| compound | space group | case | experiment | theory | result |
|---|---|---|---|---|---|
| HfGe | Cmcm | - | HfGe (Pnma): resistivity 160 μΩ cm (polycrystal, 293 K, four-probe) | DFT-PBEsol | ρ(300 K) 22 μΩ·cm |
| B-type Sc2O3 | C2/m | -0.75% uniaxial strain along [001] | unstrained Sc2O3 (Ia-3): static permittivity 14 | DFT-PBEsol | static relative permittivity 24 |